DFT results

crystal, space group, case, lab value, functional, volume [Å³/atom]
CaNiGe, "P4/nmm, no. 129", -, -, r²SCAN, 19.1
Rb2Li2PbO4, C2/m, -, -, r²SCAN, 14.5
Na2MgHg3Tl3, "P63/mcm, no. 193", -, -, r²SCAN, 25.8
Ni7V2O11, P-1, -, -, r2SCAN+U, 9.8
KCrAs2S7, "C2, no. 5", -, -, r²SCAN, 25.7
SrNiCo2O6, "P-1, no. 2", -, -, r2SCAN+U, 11.8
Na2CdCl4, "I-42d, no. 122", -, -, r²SCAN, 25.6
CuFeSe2, P-42m, -, CuFeSe2 (P-42c): volume 21.12 Å³/atom (diffraction), PBE, 21.4
FeIrSi, "P-62m, no. 189", -, -, r²SCAN, 13.4
orthorhombic CaHfO3, Pnma, -, -, r2SCAN+rVV10, 12.6
Cs2ZrWN4, "I-4, no. 82", -, -, PBE, 22.1
Tm6InPb, Fm-3m, -, -, r²SCAN, 27.3
Gd2PdZn, "Fm-3m, no. 225", -, -, PBE, 23.0
Na3Co2SiO6, C2/m, -, -, r²SCAN, 9.8
Ca2ScNbO6, "P21/c, no. 14", -, -, r²SCAN, 12.2
BaCrFeAs2, I-4m2, -, -, PBE, 21.5
CuRhSe2, "R3m, no. 160", -, -, r²SCAN, 18.7
BiC6F3, "P3m1, no. 156", -, -, r2SCAN+rVV10, 12.2
β-zirconium chloronitride, -, -, volume 17.29 Å³/atom (diffraction), PBE, 19.6
Cd2(CO3)(SeO3), "P21/m, no. 11", -, -, r²SCAN, 12.8
CaSn2F6, "Pnnm, no. 58", -, CaSn2F6 (P-1): volume 16.73 Å³/atom (diffraction), PBE, 25.7
AgRhF6, P-1, -, -, r²SCAN, 13.4
BaAuTeF, "Cmme, no. 67", -, -, r2SCAN+rVV10, 25.8
Ni2Se, R-3m, -, -, r2SCAN+rVV10, 15.1
LuZrCl7, "C2/m, no. 12", -, -, PBE, 34.9
Zr6Fe8Co14Al, "Fm-3m, no. 225", -, -, r²SCAN, 13.6
Ta2Mo3B4, "Pmmn, no. 59", NSP calculation, -, PBE, 11.4
LuSF, "P63/mmc, no. 194", -, LuSF (R-3m): volume 18.72 Å³/atom (diffraction), r2SCAN+rVV10, 18.4
Fe3O4, I212121, -, Fe3O4 (Fd-3m): volume 10.56 Å³/atom (diffraction), r2SCAN+U, 10.8
OsBeSi, Pnma, -, -, r²SCAN, 11.9
AgAsF6, R-3, -, -, r2SCAN+U, 14.0
IrCuAl2, "Cmme, no. 67", -, -, r²SCAN, 13.3